DFT results

When Rb2InBiBr6 (Fm-3m) is calculated with DFT-HSE06, the volumetric mass density is 3.886 g/cm^3, the average distance from each atom to its closest neighbor is 3.144 Å, the length of lattice vector a is 11.85 Å and the average of the 2 shortest interatomic distances from the Br site is 2.963 Å.

Measurements on PuPt2 (Fd-3m) find a = 7.631 Å (MgCu2 type). We ran DFT-PBEsol on cubic Laves phase PuPt2 and found that its volumetric mass density is 19.19 g/cm^3, its average distance from each atom to its closest neighbor is 2.842 Å, its length of lattice vector a is 7.600 Å and its average of the 6 shortest interatomic distances from the Pt site is 2.687 Å.

We ran DFT-r2SCAN on AgSn2InTe4 (Imma) (Imma ordered phase, 46% dissimilar pairs) and found that its volumetric mass density is 6.829 g/cm^3, its average distance from each atom to its closest neighbor is 3.055 Å, its length of lattice vector a is 8.737 Å, its b-axis lattice constant is 8.757 Å and its lattice constant c is 12.34 Å.

When CuSnSb (I4mm) is calculated with r2SCAN+D3(BJ), the volumetric mass density is 7.792 g/cm^3, the average distance from each atom to its closest neighbor is 2.822 Å, the length of lattice vector a is 3.193 Å, the lattice constant c is 12.71 Å and the average of the 13 shortest interatomic distances from the Sn site is 3.263 Å.

We ran DFT-PBEsol on TaReGe (P-62m) and found that its volumetric mass density is 16.00 g/cm^3, its average distance from each atom to its closest neighbor is 2.592 Å, its length of lattice vector a is 7.087 Å, its lattice constant c is 3.148 Å and its average of the 4 shortest interatomic distances from the Re site is 2.550 Å.

When Al3BAs3Sb (Amm2) is calculated with DFT-r2SCAN, the volumetric mass density is 4.157 g/cm^3, the average distance from each atom to its closest neighbor is 2.306 Å, the length of lattice vector a is 3.937 Å, the b-axis lattice constant is 7.895 Å, the lattice constant c is 11.27 Å and the avg. 1NN shell distance (As site) is 2.322 Å.

When Mn6NiAs2 (P-62m) is calculated with DFT-PBEsol (remark: doubtful), the volumetric mass density is 7.738 g/cm^3, the average distance from each atom to its closest neighbor is 2.365 Å, the length of lattice vector a is 6.206 Å, the lattice constant c is 3.462 Å and the avg. 1NN shell distance (Mn site) is 2.640 Å.

When WMo5 (P-3m1) is calculated with DFT-r2SCAN, the volumetric mass density is 11.70 g/cm^3, the average distance from each atom to its closest neighbor is 2.730 Å, the length of lattice vector a is 4.460 Å, the lattice constant c is 5.467 Å and the average of the 8 shortest interatomic distances from the W site is 2.732 Å.

We ran rev-vdW-DF2 on Hf2W2SSe7 (P3m1) and found that its volumetric mass density is 8.204 g/cm^3, its average distance from each atom to its closest neighbor is 2.587 Å, its length of lattice vector a is 3.537 Å and its average of the 6 shortest interatomic distances from the W site is 2.578 Å.

When TaTiRu10 (Pmmm) is calculated with DFT-r2SCAN, the volumetric mass density is 12.10 g/cm^3, the average distance from each atom to its closest neighbor is 2.631 Å, the length of lattice vector a is 3.794 Å, the b-axis lattice constant is 3.814 Å, the lattice constant c is 11.76 Å and the average of the 12 shortest interatomic distances from the Ru site is 2.710 Å.

When Ba3GeO (Pm-3m) is calculated with DFT-r2SCAN, the volumetric mass density is 5.356 g/cm^3, the average distance from each atom to its closest neighbor is 2.910 Å, the length of lattice vector a is 5.374 Å and the average of the 2 shortest interatomic distances from the Ba site is 2.687 Å.

When TaTiMo5Pd (Immm) is calculated with DFT-r2SCAN, the volumetric mass density is 10.69 g/cm^3, the average distance from each atom to its closest neighbor is 2.739 Å, the length of lattice vector a is 6.304 Å, the b-axis lattice constant is 6.324 Å, the lattice constant c is 6.352 Å and the average of the 8 shortest interatomic distances from the Mo site is 2.739 Å.

We ran DFT-r2SCAN on Hf2Co3Si (P63/mmc) and found that its volumetric mass density is 11.65 g/cm^3, its average distance from each atom to its closest neighbor is 2.492 Å, its length of lattice vector a is 4.961 Å, its lattice constant c is 7.517 Å and its average of the 16 shortest interatomic distances from the Hf site is 2.870 Å.

When Ca4O2TeSe (Amm2) is calculated with DFT-r2SCAN, the volumetric mass density is 3.635 g/cm^3, the average distance from each atom to its closest neighbor is 2.474 Å, the length of lattice vector a is 6.698 Å, the b-axis lattice constant is 3.983 Å, the lattice constant c is 13.66 Å and the average of the 2 shortest interatomic distances from the Ca site is 2.259 Å.

We ran DFT-HSE06 on RbCrSe2O8 (P-3) and found that its volumetric mass density is 3.705 g/cm^3, its average distance from each atom to its closest neighbor is 1.784 Å, its length of lattice vector a is 4.988 Å, its lattice constant c is 8.807 Å and its average of the 4 shortest interatomic distances from the Se site is 1.641 Å.

We ran r2SCAN+rVV10 on Al3B3N4As2 (P3m1) and found that its volumetric mass density is 3.919 g/cm^3, its average distance from each atom to its closest neighbor is 1.762 Å, its length of lattice vector a is 2.949 Å, its lattice constant c is 17.96 Å and its avg. 1NN shell distance (As site) is 1.963 Å.

When lithium ruthenate (Li2RuO3) (C2/c) (C2 ordered phase, 56% dissimilar pairs) is calculated with DFT-r2SCAN, the volumetric mass density is 5.160 g/cm^3, the average distance from each atom to its closest neighbor is 2.011 Å, the length of lattice vector a is 5.147 Å, the b-axis lattice constant is 8.630 Å, the lattice constant c is 5.085 Å and the lattice angle β of the conventional cell is 111.8 deg.

We ran DFT-PBEsol on LiTiRhGe (F-43m) and found that its volumetric mass density is 7.155 g/cm^3, its average distance from each atom to its closest neighbor is 2.589 Å, its length of lattice vector a is 5.980 Å and its average of the 8 shortest interatomic distances from the Ti site is 2.589 Å.

Measurements on HfW2 (Fd-3m) find a density of 16.8 g/cm³ (approximate). We ran DFT-r2SCAN on HfW2 (P63/mmc) and found that its volumetric mass density is 16.60 g/cm^3, its average distance from each atom to its closest neighbor is 2.803 Å, its length of lattice vector a is 5.393 Å, its lattice constant c is 8.678 Å and its average of the 16 shortest interatomic distances from the Hf site is 3.179 Å.

When ScRh5Sb (P4/mmm) is calculated with DFT-r2SCAN, the volumetric mass density is 9.905 g/cm^3, the average distance from each atom to its closest neighbor is 2.674 Å, the length of lattice vector a is 3.947 Å, the lattice constant c is 7.332 Å and the avg. 1NN shell distance (Rh site) is 2.745 Å.

We ran DFT-r2SCAN on Hf4AlC2As (P-6m2) and found that its volumetric mass density is 10.80 g/cm^3, its average distance from each atom to its closest neighbor is 2.431 Å, its length of lattice vector a is 3.338 Å, its lattice constant c is 13.38 Å and its average of the 12 shortest interatomic distances from the Al site is 3.168 Å.

When ZnAlNSe (R3m) is calculated with DFT-r2SCAN, the volumetric mass density is 4.943 g/cm^3, the average distance from each atom to its closest neighbor is 2.087 Å, the length of lattice vector a is 3.434 Å, the lattice constant c is 18.29 Å and the average of the 4 shortest interatomic distances from the N site is 2.016 Å.

When V3Se4Te2 (P3m1) is calculated with r2SCAN+D3(BJ), the volumetric mass density is 5.878 g/cm^3, the average distance from each atom to its closest neighbor is 2.565 Å, the length of lattice vector a is 3.415 Å, the lattice constant c is 20.24 Å and the average of the 6 shortest interatomic distances from the V site is 2.565 Å.

We ran DFT-r2SCAN on HfNb4 (C2/m) and found that its volumetric mass density is 9.730 g/cm^3, its average distance from each atom to its closest neighbor is 2.839 Å, its length of lattice vector a is 13.99 Å, its b-axis lattice constant is 4.645 Å, its lattice constant c is 2.922 Å and its lattice angle β of the conventional cell is 98.50 deg.

When Ba2GaAgO4 (P4/mmm) is calculated with DFT-HSE06, the volumetric mass density is 6.506 g/cm^3, the average distance from each atom to its closest neighbor is 2.182 Å, the length of lattice vector a is 3.948 Å, the lattice constant c is 8.453 Å and the average of the 6 shortest interatomic distances from the Ga site is 2.046 Å.

We ran DFT-r2SCAN on Mg3Cu2O5 (Immm) and found that its volumetric mass density is 4.670 g/cm^3, its average distance from each atom to its closest neighbor is 1.936 Å, its length of lattice vector a is 2.883 Å, its b-axis lattice constant is 3.687 Å, its lattice constant c is 18.73 Å and its avg. 1NN shell distance (Mg site) is 2.298 Å.

When AuAgGa2 (Cmcm) is calculated with DFT-r2SCAN, the volumetric mass density is 10.57 g/cm^3, the average distance from each atom to its closest neighbor is 2.709 Å, the length of lattice vector a is 3.279 Å, the b-axis lattice constant is 10.27 Å, the lattice constant c is 8.286 Å and the average of the 13 shortest interatomic distances from the Ag site is 2.995 Å.

When PbZn2O3 (Immm) is calculated with DFT-PBEsol, the volumetric mass density is 8.536 g/cm^3, the average distance from each atom to its closest neighbor is 2.122 Å, the length of lattice vector a is 3.355 Å, the b-axis lattice constant is 4.244 Å, the lattice constant c is 10.55 Å and the average of the 8 shortest interatomic distances from the Pb site is 2.707 Å.

In experiments on ScAu (Pm-3m), a = 3.369 Å (experimental lattice constant quoted from earlier work). We ran DFT-r2SCAN on ScAu (Pm-3m) and found that its volumetric mass density is 10.35 g/cm^3, its average distance from each atom to its closest neighbor is 2.932 Å, its length of lattice vector a is 3.385 Å and its average of the 8 shortest interatomic distances from the Au site is 2.932 Å.

We ran DFT-PBEsol on HfFeH (Pmma) and found that its volumetric mass density is 12.05 g/cm^3, its average distance from each atom to its closest neighbor is 1.898 Å, its length of lattice vector a is 4.475 Å, its b-axis lattice constant is 3.159 Å, its lattice constant c is 4.588 Å and its average of the 4 shortest interatomic distances from the Hf site is 2.269 Å.

We ran DFT-r2SCAN on MgCd3Se4 (P21/m) and found that its volumetric mass density is 6.269 g/cm^3, its average distance from each atom to its closest neighbor is 2.795 Å, its length of lattice vector a is 6.911 Å, its b-axis lattice constant is 3.987 Å, its lattice constant c is 13.23 Å and its lattice angle β of the conventional cell is 100.0 deg.

When ScBiFe2O6 (R3) ((0001)-layered antiferromagnetic order) is calculated with DFT-r2SCAN, the volumetric mass density is 6.607 g/cm^3 and the average distance from each atom to its closest neighbor is 2.010 Å.